DFT results

RuCuTi2 (P4/mmm, tetragonal), using the RuCuAl2 cell parameters by PBE+D2 → density of states within about 0.2 eV of the Fermi energy 0.881 states/eV per atom, average band velocity magnitude at E_F 2.805 10⁵ m/s
HfZrTiN3 (I4mm, tetragonal) by GGA-PBE → density of states within about 0.2 eV of the Fermi energy 0.337 states/eV per atom
B1 BeO by LDA → ΔE_f -2.62 eV/atom [experimental value: BeO (P63mc): formation enthalpy -610.9 kJ/mol (298 K)]
zinc blende ZnS, +3% equibiaxial strain in (001), other strain components zero by HSE06@PBE → theoretical E_g^dir 3.020 eV [experimental value: unstrained ZnS (F-43m): band gap 3.7 eV (295 K, optical transmission)]
SiSn (P-6m2, hexagonal), biaxial ε_∥ = -0.8%, (0001) plane by PBE+D3(BJ) → elastic strain energy 1.593 meV atom⁻¹, ⟨σ_∥⟩ (tension positive) -1.188 GPa
rock salt CaO by GGA-PBEsol → directionally averaged lattice thermal conductivity κ_L at room temperature 25.78 W/mK, isotopically pure lattice thermal conductivity κ_pure at room temperature, averaged over x, y and z 26.82 W/mK [experimental value: thermal conductivity 14 W/(m K) (ceramic, pore-free)]
cubic AlP by GW (G₀W₀@PBE) → theoretical E_g 2.31 eV [experimental value: band gap 2.45 eV (300 K)]
Mg3In2 (R-3m) by GGA-PBEsol → theoretical E_g 0.00 eV
AlBAs2 (R3m, rhombohedral) by GGA-PBEsol → a-axis length 3.678 Å, c lattice constant 18.61 Å, D_calc 4.287 g/cm3, mean nearest-neighbour (NN) spacing 2.180 Å, minimum distance from B to its nearest neighbors 2.073 Å, maximum first-shell bond length around boron 2.220 Å
Ba2NH (R-3m, rhombohedral), +1% equibiaxial strain in (0001), other strain components zero by RPBE → elastic strain energy 1.423 meV atom⁻¹, ⟨σ_∥⟩ (tension positive) 0.860 GPa
LaRuGa (P4/nmm, tetragonal) by r²SCAN → bulk modulus K 63 GPa
YSe (Fm-3m, cubic), using the YS cell parameters by GGA-PBEsol (remark: doubtful) → room-temperature resistivity 15.9 μΩ cm
AgCd (Pm-3m, cubic), +2.4% strain applied along the [111] axis by GGA-PBEsol → density of states within about 0.2 eV of the Fermi energy 0.247 states/eV per atom, average band velocity magnitude at E_F 15.43 10⁵ m/s, direction-averaged ω_p 9.232 eV, in-plane Drude plasma frequency 9.229 eV, unscreened plasma frequency along c 9.239 eV, direction-averaged ρλ 8.868 10⁻¹⁶ Ω m²
GaAl2NP2 (P3m1, trigonal), biaxial ε_∥ = -0.75%, (0001) plane by PET-MAD-S 1.6 (machine-learned potential) → elastic strain energy 1.204 meV atom⁻¹, ⟨σ_∥⟩ (tension positive) -1.550 GPa
NiAs-type PtSn (P6_3/mmc, hexagonal) by GGA-PBEsol → room-temperature resistivity 7.6 μΩ cm
omega-phase Ti, sheared by +2.25% between the [11-20] and [0001] axes by GGA-PBEsol → total EPC strength λ 0.478, electron mean free path at room temperature 3.133 nm [experimental value: unstrained Ti (P63/mmc): electron–phonon coupling constant 0.38 (by McMillan's formula, from Tc and Debye temperature, mu* = 0.13)]
CuTlTe2 (I-42d) by GGA-PBEsol → bulk modulus K 46 GPa
bcc Na by EAM (force field) → volume per atom 39.5 Å^3/atom [experimental value: volume 37.98 Å³/atom (78 K, diffraction)]
fluorite-type PtGa2 (Fm-3m, cubic), biaxial ε_∥ = +1%, (110) plane by GGA-PBEsol → room-temperature resistivity 11.3 μΩ cm [experimental value: unstrained PtGa2 (Fm-3m): resistivity 19.05 μΩ cm (single crystal, 293 K, four-probe)]
InGaN2 (P3m1, trigonal) by GGA-PBEsol → volume per atom 13.4 Å^3/atom
Mg3HgSe4 (P-43m, cubic) by PET-OMat-S+D3(BJ) (machine-learned potential) → polycrystalline longitudinal sound velocity 3.839 km/s, v_t (polycrystal) 1.717 km/s, Debye characteristic temperature from elastic data 192.9 K
Nb4Al2CN (P-3m1) by GGA-PBE → density of states within about 0.2 eV of the Fermi energy 0.414 states/eV per atom
CdGeO3 ilmenite (R-3) by SCAN (remark: doubtful: it includes the strain energy of another functional's geometry) → ΔE_f -1.66 eV/atom
CaAl2C2 (P-3m1, trigonal) by LDA → electron effective mass 0.38 m_0